DFT results

With PBEsol, we obtain for B2 ScCu (space group Pm-3m) an e-ph coupling constant of 0.417 and an electron mean free path (EMFP) at room temperature of 4.661 nm.

Calculations on CdZn3O4 (space group Cm) with LDA yield an atomic volume of 12.2 Å3/atom.

With rev-vdW-DF2, we obtain for TiGeSb (space group P4/nmm) a density of states within about 0.2 eV of the Fermi energy of 0.465 states/eV per atom.

With r2SCAN, we obtain for NbTa2 (space group P-3m1) (in the NbMo2 lattice) (remark: without LO-TO splitting) a highest optical phonon frequency at Γ of 203 1/cm.

When PbS (Fm-3m) is measured, the volume is 25.91 Å³/atom (150 K, diffraction). Calculations on galena (PbS) (space group Fm-3m) with PBEsol yield an atomic volume of 25.8 Å3/atom.

Calculations on CsCl-type LiAg (space group Pm-3m) with PBEsol yield a K_0 of 50 GPa.

When ZnTe (F-43m) is measured, a = 6.07 Å (zinc blende) and the density is 5.72 g/cm³ (zincblende, 300 K). Calculations on ZnTe (space group F-43m) with PBEsol yield a lattice parameter a of 6.069 Å, a calculated density of 5.735 g/cc and an average nearest-neighbor distance of 2.628 Å.

In the lab, FeSi (FeSi type (B20), P213) at ambient pressure shows a = 4.476 Å. In the lab, FeSi (P213) at ambient pressure shows a density of 6.1 g/cm³. With PBEsol, we obtain for ε-FeSi (space group P213) (at 1.5 GPa) a lattice parameter a of 4.397 Å, a calculated density of 6.558 g/cc, an average nearest-neighbor distance of 2.257 Å, a shortest center-to-vertex distance in the Fe coordination polyhedron of 2.257 Å, a distance from iron to the furthest atom in its first coordination sphere of 2.697 Å and a change in cell volume of -0.609 %.

In the lab, La (P63/mmc) shows a bulk modulus of 27.9 GPa (dhcp, 300 K). Calculations on alpha-lanthanum with PET-OMAD-S (machine-learned potential) (remark: doubtful: it relaxed to a cell whose proportions differ from the given one's by over 8%) yield a K_0 of 29 GPa.

Calculations on Al3P2As (space group I-4m2) with PBEsol yield a K_0 of 82 GPa.

With GW (G0W0@PBE), we obtain for half-Heusler TiNiSi (ε_[001] = +2.4%, uniaxial) a computed smallest direct gap of 2.037 eV.

Calculations on B3 zinc oxide (ε = -4.5% along [111], all other strain components zero) with MACE-MPA-0+D3(BJ) (machine-learned potential) yield a strain energy per atom of 17.47 meV/atom and a uniaxial normal stress (compression negative) of -9.972 GPa.

Calculations on AlB3N4 (space group P-43m) with PBEsol yield a modulus of rigidity (Hill average) of 241.5 GPa, a Hill-averaged Young's modulus of 577.4 GPa, a highest Γ-point phonon frequency of the simulation cell of 1020 1/cm, an alloy formation enthalpy from the F-43m parent compounds BN and AlN of 300.2 meV/atom, a Voigt-Reuss-Hill Poisson ratio ν_VRH of 0.195 and a H_V (empirical estimate) of 36.47 GPa.

Calculations on Hf2MoTiN4 (space group I4/mmm) with PET-OMat-S (machine-learned potential) yield a K_0 of 272 GPa.

In experiments on Rb2SnCl6 (Fm-3m), the optical gap is 4.42 eV (powder, diffuse reflectance). Calculations on vacancy-ordered double perovskite rubidium hexachlorostannate with r2SCANh yield a computed smallest direct gap of 3.814 eV.

Calculations on TiNb2N3 (space group P-6m2) with PBEsol yield a basal-plane resistivity scaling figure of merit (ρ_0λ) of 14.44 10⁻¹⁶ Ω m², a ρ_0λ along c of 106.2 10⁻¹⁶ Ω m², a Voigt-Reuss-Hill Poisson ratio ν_VRH of 0.237, a longitudinal sound speed in the polycrystalline material of 8.859 km/s, a transverse elastic wave velocity in the polycrystal of 5.203 km/s and a Debye temperature from elastic wave velocities of 789.6 K.

With r2SCAN, we obtain for Nb3Ir (space group Pm-3n) a density of states within about 0.2 eV of the Fermi energy of 0.556 states/eV per atom.

With PET-MAD-S 1.6 (machine-learned potential), we obtain for Al2BAs3 (space group I-4m2) ((110) in-plane biaxial strain of -1.5%, no out-of-plane cell relaxation) a strain energy per atom of 5.713 meV/atom and an average in-plane normal stress (+ tensile, − compressive) of -3.162 GPa.

With GLLB-SC, we obtain for zinc-blende SiGe (space group F-43m) (+1% equibiaxial strain in (001)) an electron band mass of 0.28 m_e.

As measured, LuPO4 (I41/amd) has a highest zone-centre phonon of 1069 cm⁻¹ (single crystal, polarized micro-Raman at room temperature). Calculations on xenotime-type lutetium phosphate with PBEsol (remark: without LO-TO splitting) yield a highest optical phonon frequency at Γ of 1041 1/cm.

In experiments on Ag2F (P-3m1), the formation enthalpy is -211 kJ/mol (298.15 K). Calculations on silver subfluoride (Ag2F) with PET-MAD-S 1.6 (machine-learned potential) yield a formation energy of -0.85 eV atom⁻¹.

In the lab, CaS (Fm-3m) at ambient pressure shows a volume of 23.03 Å³/atom (diffraction). Calculations on B1 calcium sulfide (under 2 GPa pressure) with PBEsol yield an atomic volume of 21.7 Å3/atom.

Experiment gives unstrained Au (Fm-3m) a resistivity of 2.2 μΩ cm (bulk value) and an electron–phonon coupling constant of 0.13 (femtosecond pump-probe reflectivity). With PBEsol, we obtain for Au (space group Fm-3m) (+2% biaxial strain in the (001) plane, other dimensions held) a ρ_ph(300 K) in the ab plane of 3.105 uOhm cm, a phonon-limited electrical resistivity ρ_c at room temperature of 3.075 uOhm cm, an e-ph coupling constant of 0.205 and an electron mean free path (EMFP) at room temperature of 28.82 nm.

Calculations on Nb4Al2CN (space group P-3m1) with r2SCAN (remark: without LO-TO splitting) yield a highest optical phonon frequency at Γ of 652 1/cm.